Calculated properties

Formula; Symmetry; Functional; Calculated electronic band gap [eV]; experiment
CuZnSc₂GaO₆; R3m, No. 160; hybrid DFT (HSE06); 2.97; -
BaZnBe₂O₄; P6̄2c, No. 190; hybrid DFT (HSE06); 4.36; -
Ti₂RuIr₂Si₂; I4̄2d, No. 122; DFT (r2SCAN); 0.58; -
BaZn2N2; Pnma; hybrid DFT (HSE06); 1.81; -
Nb₁₀Ge₇; P3̄1m, No. 162; DFT (r2SCAN); 0.00; -
Ba₃Ca₂CuV₃O₁₃; P6₃/m, No. 176; hybrid DFT (HSE06); 3.96; -
Cs₂RbLaF₆; P2₁/c, No. 14; DFT (r2SCAN); 6.94; -
Th₂Ge₃Te; Ama2, No. 40; DFT (r2SCAN); 0.00; -
Cu₂MgTe₂; P3̄m1, No. 164; HSE06 with spin-orbit coupling; 0.75; -
K2WO4; C2/m; DFT (r2SCAN); 5.24; -
SrSiN₂; C2/c, No. 15; hybrid DFT (HSE06); 3.62; SrSiN2 (P21/c): optical gap = 4.2 eV (roughly, at an unstated temperature)
LiBa2AgTe2F2; P-4m2; hybrid DFT (HSE06); 2.91; -
I-Cu₂WSe₄; -; r²SCAN+rVV10; 1.39; -
CdZnO2; Pna21; DD-RSH-CAM with spin-orbit coupling; 2.47; -
ordered MgSn₀.₅Si₀.₅P₂; Pc, No. 7; hybrid DFT (HSE06); 2.29; -
Sr5V3O13; P63/m; hybrid DFT (HSE06); 3.50; -
BaIr₄Bi₁₂; Im3̄, No. 204; DFT (r2SCAN); 0.00; -
GeSi9; C2221; hybrid DFT (HSE06); 1.82; -
Mg₃CdBeTe₅; P2₁, No. 4; hybrid DFT (HSE06); 3.06; -
GaOF; P3̄, No. 147; r²SCAN+rVV10; 4.25; -
CaLaMgTaO₆; Pc, No. 7; TASK; 5.33; -
NaLi₃TiTeSe₃; Pnma, No. 62; an optimally tuned hybrid with spin-orbit coupling; 3.58; -
AgInTeSe; I2₁2₁2₁, No. 24; r²SCAN+rVV10; 0.46; -
Th2SnO5; P4/nmm; hybrid DFT (HSE06); 2.77; -